Task: estimate the LC-ωPBE result for tetragonal SO3 (P-421c, #114).
Answer: computed Eg^dir 13.48 eV

Task: estimate the LAK result for monoclinic IrPt2PdSi4 (Pm, #6) (remark: doubtful: it includes the strain energy of another functional's geometry).
Answer: enthalpy of formation -0.6 eV/atom

Task: estimate the rSCAN result for tetragonal PtCo2Ge2 (P4/mbm, #127) (remark: doubtful: it includes the strain energy of another functional's geometry).
Answer: enthalpy of formation -0.1 eV/atom

Q: What does TPSS give for orthorhombic Ba2AgAuIn (Imm2, #44)?
A: The electronic DOS in a window of about ±0.4 eV centered on the Fermi energy is 0.618 states/eV per atom.

Q: What does PBEsol+DMFT give for tetragonal NbW2CrN2 (P4mm, #99)?
A: The maximum dynamically screened moment of a d shell in the paramagnetic state is 0.087 Bohr magnetons, the maximum short-time (τ = 0) d-shell moment is 1.799 Bohr magnetons and the quasiparticle mass enhancement is 1.077.

Q: What does PET-OMat-S (machine-learned potential) give for BaPtSn (P213) (remark: without LO-TO splitting)?
A: The maximum zone-center phonon frequency (no LO-TO splitting) is 186 cm-1.

Q: What does r²SCAN+D3(BJ) give for monoclinic C18H16O4S2 (P21/c, #14) (at 4 GPa)?
A: The V/N is 8 Å³ per atom.
Experiment gives C18H16O4S2 (P21/c) at ambient pressure a volume of 10.39 Å³/atom (293 K, diffraction).

Task: estimate the SevenNet-l3i5 (machine-learned potential) result for monoclinic Ge3SiC (Cm, #8).
Answer: Debye temperature (elastic) 328.0 K

Q: What does r²SCAN give for monoclinic CsH3Cu2S2O10 (C2/m, #12)?
A: The arithmetic mean of the Voigt and Reuss shear moduli is 17.26 GPa, the Young's modulus (Voigt–Reuss–Hill average) is 42.42 GPa, the Poisson's ratio (Hill) is 0.229, the longitudinal wave velocity of the polycrystalline aggregate is 3.702 km s⁻¹, the aggregate shear-wave velocity VS is 2.196 km s⁻¹ and the Debye temperature (elastic) is 311.5 K.

Q: What does r²SCAN give for trigonal BaPdBiO6 (P312, #149)?
A: The volumetric mass density is 6.208 g cm⁻³, the average distance from each atom to its closest neighbor is 2.071 angstrom, the a-axis length is 5.412 angstrom, the c-axis lattice parameter is 5.787 angstrom and the average distance from the Pd site to its 6 nearest neighbors is 1.976 angstrom.

Q: What does PET-OMat-S+D3(BJ) (machine-learned potential) give for rhombohedral C3I3N3 (R-3c, #167) (at 3 GPa)?
A: The V/N is 18 Å³ per atom.

Q: What does HSE06+D3(BJ) give for trigonal Zr2VS4Se2 (P3m1, #156)?
A: The maximum local spin moment is 1.304 Bohr magnetons.

Q: What does GGA-PBEsol give for tetragonal Ba2CoAuN (P4/mmm, #123)?
A: The V/N is 22 Å³ per atom.

Q: What does HSE give for Cd5Hg3S8 (P3m1) (+1.6% biaxial strain in the (11-20) plane)?
A: The computed band gap is 1.1 eV.

Q: What does HSE06+D3 give for monoclinic In3GaTeSe2S (Cm, #8) (Cm order with 0% unlike pairs)?
A: The V/N is 30 Å³ per atom.

Task: estimate the HSE06+D3 result for monoclinic C2H6Mg (P21/c, #14).
Answer: volumetric mass density 1.208 g cm⁻³, average distance from each atom to its closest neighbor 1.216 angstrom, a-axis length 6.767 angstrom, unit-cell parameter b 7.455 angstrom, c-axis lattice parameter 6.527 angstrom and interaxial angle β in the conventional cell 114.8 deg